DFT results

Crystal  Space group  System  Method  Remark  Result  measured
LuMgNO  No. 123  on the lattice of LuFeNO  DFT (r2SCAN)  without LO-TO splitting  highest zone-center phonon 600 cm-1  -
spinel ZnGa2O4  Fd-3m  -  DFT (PBEsol)  -  mean lattice thermal conductivity at 300 K 23.05 W/(m K); mean lattice thermal conductivity at 300 K with a single isotope of each element 23.41 W/(m K)  thermal conductivity 22.9 W/(m K) (single crystal, 295 K, 2-omega method)